First-principles data

Crystal  Space group  Case  Method  Remark  Calculated band gap [eV]  expt.
SnLi2SiS4  I-42m  -  HSE  -  2.53  -
InSn2Br5  I4/mcm  start: r²SCAN  GW (G0W0 from r2SCAN)  -  3.75  -
Zr2Nd2O7  Fd-3m  -  r2SCAN+rVV10  4f levels left out  4.04  -
ULa6O12  R-3  -  HSE  -  3.74  -
TiZr4Pb5O15  Cm  -  HSE  -  4.03  -
GaTcSi  I4/mmm  -  HSE  -  0.00  -
Sr4FeO6  C2/c  -  r²SCAN  -  0.74  -
PtCa3Sb2  Pnma  -  HSE  -  0.34  -
In4AgCa  Cmcm  -  r²SCAN  -  0.00  -
FeCuSr2O6  P4/mmm  -  HSE  -  0.00  -
SnMgCu2S4  I-42m  -  DD-r2SCANH with spin-orbit coupling  -  1.48  band gap 1.6 eV
SnZr3O8  P2  -  an optimally tuned hybrid with spin-orbit coupling  -  5.83  -
Al35InAs36  P-3m1  nonmagnetic calculation  r²SCAN  -  0.00  -
2H-CrCuO2  -  -  r2SCAN+U  -  2.50  CrCuO2 (R-3m): band gap 3.2 eV
SnCa3Se4  Pmmm  start: r²SCAN  GW (G0W0 from r2SCAN)  -  1.91  -
ordered Mg0.25Zn0.75S  P-43m  -  evGW0  -  4.24  Mg0.25Zn0.75S (alloy, P63mc): band gap 3.95 eV (film, 300 K, optical transmission)